Calculated properties

C$_{10}$H$_{16}$N$_{4}$O$_{2}$ (space group P-1) was studied in r2SCAN+rVV10, where its volume equals 8 A^3/atom.

Within r²SCAN, LiTl3Zr2S6 (space group C2/m) is found to have a volume of 23 A^3/atom.

K$_{2}$RuONI$_{5}$ (space group Pnma) was studied in r2SCAN+rVV10, where its volume equals 33 A^3/atom.

Ca$_{2}$Pd$_{4}$AuSn$_{3}$ (space group P-4m2) was studied in r²SCAN, where its volume equals 21 A^3/atom.

LaFe2Ga2C (space group P4/mmm) was studied in r²SCAN, where its volume equals 15 A^3/atom.

Within r²SCAN, Sr$_{3}$In$_{9}$Sn$_{2}$ (space group Immm) is found to have a volume of 29 A^3/atom.

In$_{6}$GaBi$_{2}$ (space group C2/m) was studied in r2SCAN+rVV10, where its volume equals 27 A^3/atom.

L21 Co$_{2}$VSn was studied in r²SCAN, where its volume equals 13 A^3/atom. As measured, it has a volume of 13.37 Å³/atom (diffraction).